Sc3In2Al3N8 (space group P2/m), Si substituting for Al (site 1 of 2), 1 in 6
functional: PBEsol
calculated largest spacing between adjacent energy levels near the Fermi level: 1.584 eV
calculated HOMO-LUMO gap: 0.000 eV

orthorhombic ordered In0.375Ga0.625As (space group Fmm2)
functional: HSE06
calculated largest spacing between adjacent energy levels near the Fermi level: 0.839 eV
calculated HOMO-LUMO gap: 0.839 eV

La2Se3 (space group P21/m), As substituting for Se (4-fold site), 1 in 24
functional: LDA
calculated largest spacing between adjacent energy levels near the Fermi level: 0.203 eV
calculated HOMO-LUMO gap: 0.203 eV
lab value: undoped La2Se3 (I-43d): band gap = 2.3 eV

triclinic ordered SnS0.5Se1.5 (space group P1), selenium-site arsenic (site 5 of 6), on 1 of 12 sublattice sites
functional: HSE06+D3(BJ)
remark: doubtful
calculated largest spacing between adjacent energy levels near the Fermi level: 0.667 eV

alpha-Gd2NCl3, neutral chlorine vacancy (4-fold site), 24-atom simulation cell
functional: HSE06
remark: doubtful: the run may have ended in a false, metastable or unconverged electronic or spin state
calculated largest spacing between adjacent energy levels near the Fermi level: 3.567 eV
calculated HOMO-LUMO gap: 0.000 eV
net spin magnetisation per cell: 55.5 Bohr magnetons

hexagonal perovskite Ba5Ta4O15, tantalum-site ruthenium (3-fold site), on 1 of 4 sublattice sites
functional: HISS
calculated largest spacing between adjacent energy levels near the Fermi level: 3.714 eV
calculated HOMO-LUMO gap: 3.714 eV
net spin magnetisation per cell: 3 Bohr magnetons
maximum spin magnetic moment on a single atom: 1.657 Bohr magnetons
lab value: undoped Ba5Ta4O15 (P-3m1): band gap = 3.98 eV (powder, UV-vis diffuse reflectance)

Fe-langasite Sr3Fe3Si2SbO14, iron-site manganese, on 1 of 6 sublattice sites
functional: HSE06
remark: not the ground state
calculated largest spacing between adjacent energy levels near the Fermi level: 3.180 eV
calculated HOMO-LUMO gap: 3.180 eV
net spin magnetisation per cell: 29 Bohr magnetons
maximum spin magnetic moment on a single atom: 4.043 Bohr magnetons

tetragonal Li2MgGeS4 (space group I-4), germanium-site aluminum, on 1 of 5 sublattice sites
functional: r²SCANh
calculated largest spacing between adjacent energy levels near the Fermi level: 3.726 eV
calculated HOMO-LUMO gap: 0.000 eV
net spin magnetisation per cell: 1 Bohr magnetons
maximum spin magnetic moment on a single atom: 0.122 Bohr magnetons

monoclinic dichlorodioxomolybdenum(VI) (space group Cc), neutral native molybdenum interstitial, 30-atom simulation cell
functional: HISS
remark: doubtful
calculated largest spacing between adjacent energy levels near the Fermi level: 1.619 eV

triclinic YMnGeO5 (space group P-1), neutral antisite manganese on the germanium sublattice, 32-atom simulation cell
functional: HSE06
calculated largest spacing between adjacent energy levels near the Fermi level: 2.080 eV
calculated HOMO-LUMO gap: 2.080 eV
net spin magnetisation per cell: 5 Bohr magnetons
maximum spin magnetic moment on a single atom: 3.453 Bohr magnetons

tetragonal Ta2VO6 (space group P42/mnm), oxygen-site germanium (site 1 of 2), on 1 of 24 sublattice sites
functional: HSE06
remark: not the ground state
calculated largest spacing between adjacent energy levels near the Fermi level: 0.972 eV
calculated HOMO-LUMO gap: 0.972 eV
net spin magnetisation per cell: 12 Bohr magnetons
maximum spin magnetic moment on a single atom: 2.361 Bohr magnetons

trigonal KAgRuCl6 (space group P312), neutral native silver interstitial, 27-atom simulation cell
functional: HSE06
remark: doubtful: the cells may be in different spin or electronic states, so their differences needn't come from the stated change
calculated largest spacing between adjacent energy levels near the Fermi level: 1.069 eV

AsSe2, ultrathin sheet
functional: HISS
calculated largest spacing between adjacent energy levels near the Fermi level: 1.761 eV
calculated HOMO-LUMO gap: 1.761 eV

orthorhombic ordered Mg0.5Hg0.5Se (space group Pna21), magnesium-site lithium, on 1 of 8 sublattice sites
functional: HSE06
calculated largest spacing between adjacent energy levels near the Fermi level: 1.708 eV
calculated HOMO-LUMO gap: 0.000 eV

ilmenite-type ZnGeO3 (space group R-3), Se substituting for Zn, 1 in 8
functional: HSE06
remark: doubtful
calculated largest spacing between adjacent energy levels near the Fermi level: 2.266 eV

corundum-type diindium trioxide (space group R-3c), indium-site gold, on 1 of 12 sublattice sites
functional: PBEsol
remark: doubtful
calculated largest spacing between adjacent energy levels near the Fermi level: 0.935 eV
lab value: undoped In2O3 (corundum type, R-3c): band gap = 3.0 eV (approximate)